DFT results

| Compound | Space group | System | Method | Mean atomic volume [Å³ per atom] | experimental value |
|---|---|---|---|---|---|
| Pb2CGe | Cm | biaxial ε_∥ = -2%, (100) plane | GGA-PBEsol | 23.2 | - |
| HfWN2 | P3m1 | - | GGA-PBEsol | 12.9 | - |
| SiZrO4 | P2_1/c | under 3 GPa pressure | GGA-PBEsol | 9.9 | SiZrO4 (I41/amd) at ambient pressure: volume = 10.90 Å³/atom (diffraction) |
| R8 Ge | R-3 | +3% biaxial strain in the (0001) plane | GGA-PBE | 22.6 | unstrained Ge (Fd-3m): volume = 22.63 Å³/atom (diffraction) |
| HfSi3O8 | C2/m | - | MACE-MPA-0 (machine-learned potential) | 9.0 | - |
| Mg3CdZn2O6 | Cm | - | MACE-MPA-0 (machine-learned potential) | 12.9 | - |
| BiAlO3 | R3m | - | GGA-PBEsol | 11.1 | - |
| TaNbN2 | C2/m | - | MACE-MPA-0 (machine-learned potential) | 11.4 | - |
| Mo | Im-3m | ε_[111] = -1.2%, uniaxial | EAM (force field) | 15.6 | unstrained Mo (Im-3m): volume = 15.58 Å³/atom (diffraction) |
| Ta2Se8I | I422 | - | GGA-PBEsol | 26.3 | - |
| rock salt TiN | Fm-3m | - | PBE+D3(BJ)-ATM | 9.4 | volume = 9.51 Å³/atom (diffraction) |
| Ir4SiPd | P-6m2 | - | GGA-PBE | 14.5 | - |
| TiCo2Al | P4/mmm | ε_[001] = -3%, uniaxial | r²SCAN | 12.1 | - |
| LuMn2Si2 | I4/mmm | - | r²SCAN | 15.2 | - |
| trigonal Se | P3221 | - | LDA | 23.5 | volume = 27.10 Å³/atom (diffraction) |
| SrZn2Sb2 | P-3m1 | ε_[11-20] = +3%, uniaxial | r²SCAN | 27.7 | unstrained SrZn2Sb2 (P-3m1): volume = 27.06 Å³/atom (diffraction) |